We ran r2SCAN+rVV10 on the (001) surface of Ra3SiO [Pnma] and found that its surface energy is 0.55 J/m2.

We ran r2SCAN on K1 Li2 Sb1 [#194] and found that its net moment is 0.00 μB/atom.

When Cd1 Cs1 Te3 Y1 [#63] is calculated with r2SCAN+rVV10, the density is 5.37 g/cm³, the energy above competing phases is -20 meV/atom and the cohesive energy is 3.64 eV/atom.

When MoS2 with Nb impurities at 10^19.6 cm⁻³, grown at 600 °C under conditions corresponding to 0 on a scale from anion-poor (0) to anion-rich (1) is calculated with our DFT code (r2SCAN) (remark: in holes, at the solubility limit), the log10 of the doping limit per cm³ is 19.28.

We ran our DFT code (PBEsol) on SiO2: α-quartz with 2 N, 1 P and 1 H added, and 1 O and 1 Si removed, in charge state +1, structure 4fb4e2 and found that its energy from the start is -1.50 eV.

We ran r2SCAN on Pd1 Th1 Y2 [#62] and found that its volume is 28.6 Å³/atom.

We ran r2SCAN on B1 Ir1 Sr2 [#164] and found that its computed band gap is 0.00 eV.

We ran r2SCAN on CaCu5-type SrCu5 [P6/mmm] and found that its volume is 15.7 Å³/atom. As measured, SrCu5 (P6/mmm) has a volume of 16.21 Å³/atom (diffraction).

When WS2 with Nb impurities at 10^15.6 cm⁻³, grown at 900 °C under conditions corresponding to 0 on a scale from anion-poor (0) to anion-rich (1) is calculated with VASP (PBEsol), the log10 of the holes per cm³ is 15.58 and the supersaturation is -1.47 eV.

We ran r2SCAN on H_i in Al1 Cu4 Y1 [#65] and found that its binding energy of one added H atom is 0.16 eV, its volume that one added H atom takes up is 1.1 Å³ and its change of the cell's net moment with one H atom added is 0.00 μB.

When the (001) surface of Ba2CuO2I [Pmmn] is calculated with r2SCAN+rVV10, the surface energy is 0.22 J/m2.

We ran r2SCAN on CoRh3P2 [P-4m2] and found that its density is 8.95 g/cm³, its energy above competing phases is 44 meV/atom, its cohesive energy is 5.34 eV/atom and its states at Fermi level is 0.35 per eV per atom.